Simulation summary

| formula | space group | case | functional | remark | result | experimental value |
|---|---|---|---|---|---|---|
| Fe2Co | Fmmm | - | MEAM (force field) | - | mean atomic volume 11.5 A^3/atom | - |
| diamond cubic Sn | - | (001) surface, 13.1-Å-thick slab passivated with hydrogen | PBE+D3(BJ) | - | VBM depth below vacuum 4.52 eV | - |
| triclinic AlAs₄Ga₅Sb₂ | P1 | - | MACE-MPA-0+D3(BJ) (machine-learned potential) | - | bulk modulus K 64 GPa | - |
| cubic AlN | Fm3̄m | (001) surface, 22.2 Å thick film | DFT (LDA) | - | calculated smallest valence-to-conduction band gap at the same k-point 3.477 eV | AlN (F-43m): smallest direct gap 5.93 eV (film, spectroscopic ellipsometry) |
| trigonal In₄SSe₂Te | P3m1 | neutral missing indium atom (V_In) (site 2 of 4), 32-atom cell, chemical potentials of the pure elements | vdW-DF2 | doubtful: it includes the strain energy of another functional's geometry | defect formation enthalpy ΔH_f 2.21 eV | - |
| rhombohedral AgBi₂CoY₂ | R3m | (112̄0) surface, 4.6 Å thick film | DFT-PBE | - | VBM depth below vacuum 3.54 eV | - |
| Fe3Co | - | (010) film, about 8 Å thick ({110} on the underlying cubic axes), with Cu for the outermost Co | DFT-r2SCAN | - | work function 4.75 eV | - |
| tetragonal Co₂ScTa | P4/mmm | - | DFT-PBE | - | unit-cell edge length a 3.082 angstrom; lattice parameter c 6.355 angstrom | - |
| rhombohedral CoNiSi₄ | R3̄m | neutral nickel-on-silicon antisite (Ni_Si) (4-fold site), supercell size: 24 atoms | DFT-PBE | - | DOS within ~0.4 eV of E_F 0.376 states/eV per atom | - |
| argutite (GeO₂) | - | (001) surface, 4.4 Å thick film | PBE+D3 | doubtful: it includes the strain energy of another functional's geometry | γ_surf 2.32 J/m^2 | - |
| cubic Ag₂GeLi | Fm3̄m | (110) surface, 11.4 Å thick film | DFT-PBE | - | ⟨d_NN⟩ 2.742 angstrom; film thickness (nucleus to nucleus) 9.247 angstrom; min. internuclear distance 2.707 angstrom | - |
| rhombohedral ordered Mg₀.₅Zn₀.₅Se | R3m | (112̄0) surface, 4.0 Å thick film | DFT-r2SCAN | doubtful: it includes the strain energy of another functional's geometry | γ_surf 0.40 J/m^2 | - |
| Mn | Fm-3m | - | DFT-PBE | - | DOS within ~0.2 eV of E_F 1.442 states/eV per atom; avg. Fermi velocity v_F 4.208 10⁵ m/s | - |
| monoclinic Ge₂Sb₂Te₅ | Cm | lead on the antimony site (Pb_Sb) (site 1 of 2), substituted fraction x = 1/8 | MS2 | doubtful: it includes the strain energy of another functional's geometry | substitutional energy -0.15 eV | - |
| orthorhombic Mo₂W | Fmmm | (010) surface, 6.7 Å thick film | DFT-PBEsol | - | work function 4.86 eV | - |
| HfTiO4 | P21 | (100) surface, 9.9 Å film | PBE+U | doubtful: it includes the strain energy of another functional's geometry | γ_surf 1.35 J/m^2 | - |